PBEsol run on LaScAl2O6 in P-3m1 finished: theoretical energy gap = 3.38 eV
r2SCAN run on In2Ga3AlN6 in P3m1, O replacing N (site 2 of 6), 1/18 substitution finished: theoretical largest energy gap near the Fermi level = 0.611 eV, theoretical energy of the lowest unoccupied state relative to the highest occupied state = 0.000 eV
PBEsol run on TiW in Cmmm finished: electronic DOS in a window of about ±0.4 eV centered on the Fermi energy = 1.240 states/eV per atom
PET-OMat-S (machine-learned potential) run on Co2GeSi in P2_1, (001) face, d_slab = 4.5 Å finished: surface energy = 1.72 J m⁻²
PBEsol run on TbYGa4 in P6/mmm finished: unit-cell edge length a = 4.176 Å, cell length c = 8.024 Å
r²SCAN+rVV10 run on germanium(II) oxide in P4/nmm, sheet, layer count 1 finished: harmonic average of the effective mass of holes over crystal directions = 7.993 m_e
r2SCAN run on elemental silver in Fm-3m, Pd on a lattice site, dopant: Pd, 6.25% finished: unit-cell edge length a = 4.089 Å, mean dopant-site bond length (CN = 12) = 2.876 Å, relative variation of the volume per atom = -1.034 %
HSE06@PBE run on chalcopyrite silver thiogallate finished: theoretical smallest valence-to-conduction band gap at the same k-point = 2.161 eV [lab value: band gap 2.73 eV (chalcopyrite, 300 K)]
PBEsol run on hafnium ditelluride in Fd-3m, (001) face, d_slab = 14.1 Å finished: theoretical energy gap = 0.00 eV
PBEsol run on TaNb2C3 in Immm, (001) face, d_slab = 4.8 Å finished: electronic DOS in a window of about ±0.2 eV centered on the Fermi energy = 0.600 states/eV per atom
LDA run on InGaSe2 in R3m, Sb replacing Se (next to 3 In), dopant: Sb, 12.5% finished: theoretical energy of the lowest unoccupied state relative to the highest occupied state = 0.000 eV
RPBE run on Ta2NbSi6 in C222, (001) face, d_slab = 13.1 Å finished: electronic DOS in a window of about ±0.2 eV centered on the Fermi energy = 0.655 states/eV per atom
HSE06@PBE run on α-germanium monoselenide, sheet, layer count 1 finished: ionization potential (IP) = 4.66 eV [lab value: GeSe (orthorhombic (GeS-type, Pnma)): ionisation energy 5.47 eV (photoemission)]
PBEsol run on C49 HfSi2 in Cmcm, (001) surface, 9.1 Å film finished: workfunction = 4.38 eV [lab value: HfSi2 (Cmcm): work function 4.51 eV (298 K)]
PBE run on Hf2TiS6 in C2/m, sheet, 2L finished: ionization potential (IP) = 6.13 eV
PBE+D3 run on magnesium phosphide in Pn-3m, (111) face, d_slab = 13.9 Å finished: electron affinity (EA) = 2.59 eV